CaSnO2 (#51) by SCAN (remark: doubtful: it includes the strain energy of another functional's geometry) => heat of formation -2.2 eV per atom
IrCo2Ag (P4/mmm) by PET-OMat-S (machine-learned potential) => compression modulus 175 GPa
SrPbSn2O6 (#121), -1.5% uniaxial strain along [110] by SCAN => average electron effective mass 0.41 mₑ
TaWC2 (R-3m), -4.5% biaxial strain in the (10-10) plane by rSCAN => N(E) within ~0.2 eV of EF 0.377 states/eV per atom, ⟨vF⟩ 7.044 10⁵ m/s
Ga5P3As2 (R3m) by PBE => lattice parameter along the a axis 3.960 Å, lattice parameter c 48.51 Å, mass density 4.471 g cm⁻³, mean NN distance 2.407 Å, shortest Ga–neighbor distance in the first coordination shell 2.383 Å, largest Ga–ligand distance in the first coordination shell 2.484 Å
calcium bromide chloride (#10), +2.4% biaxial strain in the (001) plane by PBE+D3(BJ) => average electron effective mass 0.80 mₑ
Cd3Hg3S4Se2 (#8), +0.8% uniaxial strain along [100] by SevenNet-0 (machine-learned potential) => V/N 28 A^3/atom
InGaS2 (#156) by r2SCAN+D3(BJ) => average electron effective mass 0.20 mₑ
LaYMn2O6 (#164) by r2SCAN => magnetic moment per atom 0.8 Bohr magnetons per atom
In4Te2SeS (#156), -4.5% biaxial strain in the (0001) plane, other dimensions held by PBE+D3(BJ) => directionally averaged hole effective mass (harmonic mean) 0.278 mₑ, average in-plane stress (σxx + σyy)/2 (tensile > 0) -4.138 GPa
NaLiMn2Te4 (Pm) by MACE-MPA-0 (machine-learned potential) (remark: without LO-TO splitting) => highest phonon wavenumber at q = 0 (without LO–TO splitting) 224 1/cm
InNbC2 (#186) by PBE => mean NN distance 2.062 Å, lattice parameter along the a axis 3.563 Å, lattice parameter c 11.38 Å
Mo3WS8 (Pmm2), -1.6% biaxial strain in the (010) plane by PBE+D3(BJ) (remark: doubtful) => average electron effective mass 0.66 mₑ
K2Zn3P2Br2 (#46) by PBE => V/N 29 A^3/atom
MoRu11 (#155) by PET-OMAD-S (machine-learned potential) (remark: without LO-TO splitting) => highest phonon wavenumber at q = 0 (without LO–TO splitting) 262 1/cm
cubic Laves phase SrPd2 (Fd-3m) by PBEsol => mass density 8.472 g cm⁻³, mean NN distance 2.909 Å, lattice parameter along the a axis 7.781 Å, Sr-site bond length averaged over the 16 nearest neighbours 3.262 Å; vs lab value: density 8.474 g/cm³ (Cu2Mg type (C15)), a = 7.81 Å (MgCu2 type)
InGaAlP3 (#44), +1.5% biaxial strain in the (001) plane by PBE+D3(BJ) => directionally averaged hole effective mass (harmonic mean) 0.231 mₑ
Li4ZrTiSi2O10 (#99), -1.2% biaxial strain in the (001) plane by PET-OMat-S (machine-learned potential) => energy difference ΔE with respect to the unstrained lattice 1.817 meV atom⁻¹, average in-plane stress (σxx + σyy)/2 (tensile > 0) -2.272 GPa
Zr2VW3 (#65) by SevenNet-0 (machine-learned potential) => V/N 18 A^3/atom
chalcopyrite beryllium silicon nitride, at 2.5 GPa by PBE => lattice parameter along the a axis 4.058 Å, lattice parameter c 8.141 Å, mass density 3.226 g cm⁻³, mean NN distance 1.755 Å, Be-site bond length averaged over the 4 nearest neighbours 1.768 Å; vs lab value: BeSiN2 (wurtzite, P63mc) at ambient pressure: density 3.12 g/cm³ (pycnometric)
MgCo7O8 (#156), -0.75% uniaxial strain along [0001] by MACE-MPA-0 (machine-learned potential) (remark: not the ground state) => V/N 12 A^3/atom
wurtzite ZnO (P63mc) by PBEsol => compression modulus 146 GPa; vs lab value: bulk modulus 142.4 GPa (wurtzite)
rock-salt ScN (Fm-3m), +3% biaxial strain in the (111) plane by PET-MAD-S 1.6 (machine-learned potential) => V/N 12 A^3/atom; vs lab value: unstrained ScN (Fm-3m): volume 10.94 Å³/atom (diffraction)
CrTaC2 (#123) by revPBE => magnetic moment per atom 0.6 Bohr magnetons per atom